[OFR2] K2NiF4-type Ca₂SiO₄, silver-for-calcium substitution, 1 in 10: energy of substitution = 7.3 eV
[HSE06] In1 Mg5 Zn2 [Fmmm], neutral oxygen in an interstitial position, 32-atom cell, from the pure elements (remark: doubtful: it includes the strain energy of another functional's geometry): defect formation energy = -4.1 eV
[MACE-MPA-0 (machine-learned potential)] Ga6 O18 Sc5 Y1 [P3]: ΔH_f = -2.9 eV atom⁻¹
[PET-OMat-S (machine-learned potential)] Ge3 Se1 Sn1 Te3 [Pm], silver-for-tin substitution, 1 in 4: energy of substitution = 0.4 eV
[DD-r2SCANH+SOC] wurtzite-derived Zn₂PN₃, tin-for-zinc substitution, 1 in 12: calculated largest gap near E_F = 2.823 eV, calculated highest occupied to lowest unoccupied eigenvalue gap = 2.823 eV; vs observed: undoped Zn2PN3 (Cmc21): band gap 4.2 eV (powder, N K-edge X-ray emission and absorption spectroscopy)
[r2SCAN] CdSnZn2Te4 [I-4], In substituting for Cd, 1 in 4: cell length a = 6.656 Å, lattice constant c = 12.40 Å, average distance from the impurity site to the 4 nearest atoms = 2.987 Å, per-atom volume change ΔV/V_0 = 0.878 %
[PBEsol] Cu1 Nb2, (001)-oriented slab, about 9 Å thick, with Zr for the outermost Nb: average nearest-neighbor distance = 2.720 Å, out-of-plane distance between the outermost atoms = 7.666 Å, d_NN between a substituted site and the rest of the film = 2.919 Å
[r2SCAN] Ba2 N2 Zn1 [I4/mmm], neutral oxygen in an interstitial position, 25-atom cell: total spin moment per cell = 2 μB, maximum site-projected spin moment = 0.265 μB
[TM] Co1 Ni1 Si2 Yb1 [F222] (remark: doubtful): DOS within ~0.4 eV of E_F = 0.568 states/eV per atom
[EAM (force field)] Pd3 Pt5 [P4/mmm]: bulk modulus B_0 = 271 GPa
[r2SCAN] GaAlN2 [Pna21], (100) surface, 8.2 Å film: ionization energy = 5.8 eV
[vdW-DF3-opt1] In2 Ru1 Y6 [P6̄2m]: DOS within ~0.4 eV of E_F = 1.253 states/eV per atom